First-principles data

In the lab, unstrained TiO2 (P42/mnm) shows a volume of 10.41 Å³/atom (diffraction).
Task: estimate the PBE result for titanium dioxide(B) (#12) (+1.6% biaxial strain in the (001) plane).
Answer: volume 12.4 Å³ per atom

Task: estimate the LDA result for delafossite PdCoO2 (R-3m) (+1% biaxial strain in the (0001) plane).
Answer: volume 9.9 Å³ per atom